wurtzite magnesium selenide [P6₃mc, no. 186], +2% biaxial strain in the (0001) plane
functional: GGA-PBE
hole mass (harmonic mean over directions): 0.476 m_e
energy relative to the unstrained cell: 5.156 meV/atom
mean in-plane stress, positive in tension: 1.342 GPa

AlB₂N₃ [I4̄m2, no. 119], -1% biaxial strain in the (100) plane
functional: LDA
electron effective mass: 0.43 m_e

AlB2-type ScB2 [P6/mmm], at 3 GPa
functional: GGA-PBE
volume: 9.9 Å³/atom
experiment: ScB2 (P6/mmm) at ambient pressure: volume = 10.08 Å³/atom (diffraction)

stishovite (silicon dioxide) [P4₂/mnm, no. 136], +2% uniaxial strain along [110], other dimensions held
functional: GW (G₀W₀@PBE)
calculated band gap: 7.91 eV
experiment: unstrained SiO2 (P42/mnm): optical gap = 8.75 eV (single crystal, 290 K, optical absorption threshold)